DFT results

Formula, Symmetry, Case, expt., Functional, Remark, Result
Ba2MnMoO6, I4/mmm, -, "Ba2MnMoO6 (cubic rock-salt-ordered double perovskite, Fm-3m): ordered moment 4.04 μB (powder, for Mn, neutron diffraction)", r²SCAN, not the ground state, maximum site-projected spin moment 4.146 μ_B
SiGe3O8, Immm, "-3% biaxial strain in the (001) plane, other dimensions held", -, PBEsol+D3, -, calculated smallest direct gap 2.814 eV
alpha-LiGaO2, R-3m, -, -, MACE-MPA-0 (machine-learned potential), -, ΔE_f -2.1 eV per atom
Cs2PbO3, Cmcm, -, -, GGA-PBE, -, CBM effective mass 0.47 m_e
magnesium hafnate (MgHfO3), Pm-3m, -, -, r²SCAN, -, cell volume per atom 13 Å^3/atom
1T-tin diselenide, P-3m1, -, "smallest direct gap 1.62 eV (CdI2 type (C6), direct transition, optical absorption)", HSE06@PBE, -, calculated smallest direct gap 1.810 eV
SrNi2O4, Pnma, -, -, PBE+U, -, lattice parameter a 9.346 Å; b-axis length 3.082 Å; unit cell dimension c 10.79 Å
wurtzite gallium antimonide, P6_3mc, -, "GaSb (zincblende, F-43m): bulk modulus 56.3 GPa", GGA-PBE, -, bulk modulus K 45 GPa